First-principles data

With PET-OMat-S (machine-learned potential), we obtain for Lu3AgGa2 (P4/mmm) (remark: doubtful: it relaxed to a cell whose proportions differ from the given one's by over 8%) an average volume per atom of 21.7 Å3/atom.
With DFT (PBEsol), we obtain for ordered Al₀.₅In₀.₅N (#115) an average volume per atom of 12.8 Å3/atom.
With GFN1-xTB (tight binding), we obtain for ordered Sn₀.₂₅Si₀.₂₅Ge₀.₅ (#42) (+3% biaxial strain in the (010) plane) an average volume per atom of 27.2 Å3/atom.
With DFT-LDA, we obtain for PbZr₂AsTe₂ (#115) an average volume per atom of 22.7 Å3/atom.
With SOGGA11, we obtain for Sn₅Sr (#191) an average volume per atom of 29.9 Å3/atom.
Calculations on wurtzite zinc sulfide with HSE06 hybrid DFT yield an average volume per atom of 20.0 Å3/atom. In the lab, it shows a volume of 19.81 Å³/atom (diffraction).
Calculations on In2GaAlSb3As (P1) with HISS yield an average volume per atom of 29.7 Å3/atom.
With r2SCAN meta-GGA, we obtain for ordered Sn₀.₁₂₅Si₀.₈₇₅ (#38) an average volume per atom of 21.8 Å3/atom.
With r2SCAN meta-GGA, we obtain for ordered In₀.₂₅Al₀.₇₅N (#38) (+3% biaxial strain in the (001) plane) an average volume per atom of 11.9 Å3/atom.
Calculations on CuRuNbTa (#10) with HSE06 hybrid DFT yield an average volume per atom of 15.3 Å3/atom.
With DFT (PBEsol), we obtain for ordered GaP₀.₈₇₅As₀.₁₂₅ (#160) an average volume per atom of 20.4 Å3/atom.
With DFT-LDA, we obtain for Ag₄ScY (#12) an average volume per atom of 18.6 Å3/atom.
With rVV10, we obtain for WTiSSe₃ (#156) an average volume per atom of 21.3 Å3/atom.
With r2SCAN+SOC, we obtain for ZnCdMgSe₃ (#44) an average volume per atom of 25.9 Å3/atom.
With DFT-LDA, we obtain for Ca2PoTe (P4/mmm) an average volume per atom of 31.3 Å3/atom.
With MACE-MPA-0 (machine-learned potential), we obtain for Sn₄AgCo₂ (#166) an average volume per atom of 20.0 Å3/atom.
With DFT (PBEsol), we obtain for BiBaPO₆ (#149) an average volume per atom of 14.5 Å3/atom.
Calculations on NbScSr₂O₆ (#225) with r2SCAN meta-GGA yield an average volume per atom of 13.3 Å3/atom.
Calculations on KP₃ (#140) with MACE-MPA-0 (machine-learned potential) yield an average volume per atom of 30.2 Å3/atom.
Calculations on AuCoBa₂N (#123) (at 4.5 GPa) with r2SCAN meta-GGA yield an average volume per atom of 22.0 Å3/atom.
Calculations on ZrO2 (P42/nmc) with r2SCAN meta-GGA yield an average volume per atom of 11.3 Å3/atom. Measurements on it find a volume of 11.16 Å³/atom (diffraction).
Calculations on K2CaPbBr6 (R3) with HSE06 hybrid DFT yield an average volume per atom of 37.3 Å3/atom.
Calculations on ordered Cd₀.₄Zn₀.₆ (#164) with PET-MAD-S 1.6 (machine-learned potential) yield an average volume per atom of 19.1 Å3/atom.
Calculations on Au2PdIn (I-4m2) with r2SCAN meta-GGA yield an average volume per atom of 17.5 Å3/atom.
Calculations on W₃Nb₂V (#123) with SCAN+rVV10 yield an average volume per atom of 15.8 Å3/atom.
With r2SCAN meta-GGA, we obtain for Al₄PN₂Sb (#6) an average volume per atom of 15.5 Å3/atom.
Calculations on HgAg₂SiSe₃Te (#8) with PET-OMat-S (machine-learned potential) yield an average volume per atom of 28.1 Å3/atom.
With TM, we obtain for SnCuAsSb (#160) an average volume per atom of 25.4 Å3/atom.
With DFT (PBEsol), we obtain for Na3LaAc2Te6 (C2/m) an average volume per atom of 34.9 Å3/atom.
With GFN1-xTB (tight binding), we obtain for B₅N₄P (#44) an average volume per atom of 7.0 Å3/atom.
With r2SCAN+rVV10, we obtain for PbCdO₃ (#148) an average volume per atom of 13.8 Å3/atom.
With DFT (PBEsol), we obtain for ordered NaSe₀.₇₅S₀.₂₅ (#156) an average volume per atom of 24.0 Å3/atom.